First-principles data

With r2SCAN, we obtain for HgZn3Se2Te2 (space group R3m) (+1% uniaxial strain along [1-100]) a lattice constant c of 41.94 Å, a density of 6.151 g/cm³, a mean distance to the nearest neighbour of 2.554 Å, a shortest distance from Se to its first shell of neighbours of 2.451 Å, a longest distance from Se to its first shell of neighbours of 2.637 Å and a mean transverse strain of -0.293 %. Calculations on tetragonal SiS2 (space group I-42d) (-0.8% biaxial strain in the (100) plane) with r2SCAN yield a lattice constant c of 8.625 Å, a density of 2.320 g/cm³, a mean distance to the nearest neighbour of 2.133 Å, a shortest distance from Si to its first shell of neighbours of 2.132 Å, a longest distance from Si to its first shell of neighbours of 2.135 Å and a strain normal to the (100) plane of 0.381 %. As measured, unstrained SiS2 (I-42d) has a = 5.42, c = 8.718 Å (diffraction). As measured, unstrained SiS2 (orthorhombic, Ibam) has a density of 2.02 g/cm³. With r2SCAN, we obtain for BaBO3 (space group P1) (at 1.5 GPa) a lattice constant c of 7.952 Å, a mean distance to the nearest neighbour of 1.625 Å and a shortest distance from B to its first shell of neighbours of 1.327 Å. Calculations on CsIF6 (space group R-3) (-1% biaxial strain in the (10-10) plane) with r2SCAN yield a lattice constant c of 8.123 Å, a density of 4.164 g/cm³, a mean distance to the nearest neighbour of 2.135 Å, a shortest distance from F to its first shell of neighbours of 1.997 Å, a longest distance from F to its first shell of neighbours of 1.998 Å and a strain normal to the (10-10) plane of 0.462 %.